DFT results

With DFT (r2SCAN), we obtain for La<sub>3</sub>Cu<sub>2</sub>O<sub>7</sub> (space group I4/mmm) a volume of 12.6 Å^3/atom.
Calculations on RaSr<sub>4</sub>O<sub>5</sub> (space group C2/m) with PET-MAD-S 1.6 (machine-learned potential) yield a VRH shear modulus G of 47.31 GPa, a Hill Young's modulus E<sub>H</sub> of 119.1 GPa, a ν<sub>VRH</sub> of 0.259, a longitudinal wave velocity of the polycrystalline aggregate of 4.964 km/s, a polycrystalline transverse sound velocity of 2.832 km/s and a θ<sub>D</sub> from the mean sound velocity of 354.4 K.
With BEEF-vdW, we obtain for CrPt<sub>4</sub>Cu<sub>3</sub> (space group I4/mmm) (remark: doubtful: it includes the strain energy of another functional's geometry) an E<sub>form</sub> of -0.15 eV/atom.
Calculations on Sc2GeO5 (space group C2/c) (-1% uniaxial strain along [010]) with DFT-PBEsol yield a static dielectric constant of 12.3.
With r2SCAN+D3(BJ), we obtain for In3B3N4As2 (space group Amm2) a refractive index at 193 nm of 1.651 and an extinction coefficient k at 193 nm of 1.617.
With DFT (r2SCAN), we obtain for CsScS<sub>2</sub> (space group R-3m) an average electron effective mass of 0.54 m_0.
Calculations on Mn<sub>2</sub>MoN (space group P-6m2) with SevenNet-0 (machine-learned potential) yield a lowest Γ-point phonon frequency excluding acoustic modes (imaginary reported as negative) of 20.55 cm^-1.
Calculations on TaWMo<sub>2</sub>C<sub>4</sub> (space group P3m1) (at 3 GPa) with DFT-PBEsol yield a DOS within ~0.2 eV of E<sub>F</sub> of 0.339 states/eV per atom.
Calculations on B-Ta<sub>2</sub>O<sub>5</sub> (-1% biaxial strain in the (100) plane) with MS2 yield a calculated band gap of 3.32 eV. In the lab, unstrained Ta2O5 (phase not stated) shows a band gap of 4.0 eV.
Calculations on Sc<sub>8</sub>AlInBi<sub>2</sub>N<sub>4</sub> (space group Imm2) with DFT-PBEsol yield a DOS within ~0.4 eV of E<sub>F</sub> of 0.485 states/eV per atom.
Calculations on Ag<sub>3</sub>InSn<sub>3</sub>Bi (space group Pmm2) (at 4.5 GPa) with hybrid DFT (HSE06) yield a DOS within ~0.2 eV of E<sub>F</sub> of 0.261 states/eV per atom.
Calculations on CrPt<sub>5</sub>P (space group P4/mmm) (spins ferromagnetic) with DFT (LDA) yield a net spin moment of 0.46 μ_B/atom.
Calculations on NaGaSe2 (space group Ibam) with DFT (LDA) (remark: doubtful: it includes the strain energy of another functional's geometry) yield an E<sub>form</sub> of -0.83 eV/atom.
With DFT (r2SCAN), we obtain for ZrTiSi<sub>2</sub> (space group Pmm2) (at 3 GPa) a longest center-to-vertex distance in the Ti coordination polyhedron of 3.493 angstrom and a volumetric strain of -2.521 %.
With MACE-MPA-0 (machine-learned potential), we obtain for Zr<sub>4</sub>C<sub>2</sub>PSe (space group P-6m2) an E<sub>form</sub> of -1.17 eV/atom.
Calculations on LaYFe<sub>2</sub>CSi<sub>2</sub> (space group Cm) (-1.2% uniaxial strain along [010]) with HSE03 yield a DOS within ~0.2 eV of E<sub>F</sub> of 0.295 states/eV per atom, an elastic strain energy of 1.603 meV per atom and a longitudinal stress in uniaxial tension (+) or compression (−) of -2.608 GPa.
Calculations on Mg<sub>2</sub>AuAlTe<sub>4</sub> (space group I-42m) (on the lattice of Mg2AgAlTe4) with hybrid DFT (HSE06) yield a calculated band gap of 1.96 eV.
Calculations on Sn2GeSiN4 (space group I-42m) with SCAN yield a volume of 13.4 Å^3/atom.
Calculations on B<sub>5</sub>H<sub>9</sub> (space group I4mm) with MN15-L yield an average electron effective mass of 1.35 m_0.
Calculations on SnGeSe<sub>2</sub> (space group R-3m) (+3% uniaxial strain along [11-20]) with DFT (r2SCAN) yield an elastic strain energy of 4.900 meV per atom and a longitudinal stress in uniaxial tension (+) or compression (−) of 2.183 GPa.
With SCAN, we obtain for MnCr<sub>6</sub>Al<sub>6</sub> (space group Immm) (on the lattice of MnCr6Ga6) (remark: doubtful) a net spin moment of 0.30 μ_B/atom.
With mTASK, we obtain for Sc<sub>2</sub>In<sub>2</sub>Sb<sub>3</sub>F<sub>3</sub> (space group C2) a median of the energy distribution of optical transitions of 2.569 eV.
Calculations on PbGe<sub>3</sub> (space group I-42d) with PET-OMat-S (machine-learned potential) yield a lowest Γ-point phonon frequency excluding acoustic modes (imaginary reported as negative) of 36.43 cm^-1.
With hybrid DFT (HSE06), we obtain for Co<sub>2</sub>PtNi (space group P4/mmm) a net spin moment of 1.33 μ_B/atom.
With LAK, we obtain for AgInSe<sub>2</sub> (space group P4<sub>2</sub>/m) (-1% uniaxial strain along [100]) a harmonic mean of the directional hole effective masses of 1.072 m_0.
With DFT-PBEsol, we obtain for UCuSb (space group P6<sub>3</sub>/mmc) (remark: doubtful: this method may have relaxed the cell to another structure than the given one) a mass per unit volume of 12.22 g/cm3, a mean NN distance of 2.789 angstrom, an a-axis length of 4.879 angstrom, a lattice parameter c of 5.579 angstrom and a mean bond length between the Cu site and its 11 nearest neighbours of 2.990 angstrom.
Calculations on FrAg<sub>2</sub>CuS<sub>2</sub> (space group C2/m) with hybrid DFT (HSE06) yield a calculated smallest direct gap of 3.221 eV, a VRH shear modulus G of 5.43 GPa, a Hill Young's modulus E<sub>H</sub> of 14.26 GPa, a ν<sub>VRH</sub> of 0.312, a longitudinal wave velocity of the polycrystalline aggregate of 2.054 km/s and a polycrystalline transverse sound velocity of 1.072 km/s.
With vdW-DF-cx, we obtain for TaCu3 (space group P63/mmc) an E<sub>form</sub> of 0.18 eV/atom.
Calculations on CuTeBiSe (space group R3m) with hybrid DFT (HSE06) yield a volume of 31.0 Å^3/atom.
Calculations on TiAg (space group Imma) with EAM (force field) yield a volume of 17.7 Å^3/atom. In experiments on TiAg (P4/mmm), the volume is 17.17 Å³/atom (diffraction).
With EAM (force field), we obtain for MoPt<sub>4</sub> (space group I4/mmm) a VRH shear modulus G of 51.11 GPa, a Hill Young's modulus E<sub>H</sub> of 142.9 GPa, an elastic modulus C<sub>11</sub> of 316.3 GPa, an elastic modulus C<sub>12</sub> of 178.2 GPa, an elastic modulus C<sub>13</sub> of 211.2 GPa and an elastic modulus C<sub>33</sub> of 266.3 GPa.
With BEEF-vdW, we obtain for In3Ga3PSb5 (space group Pmm2) a DOS within ~0.4 eV of E<sub>F</sub> of 0.417 states/eV per atom.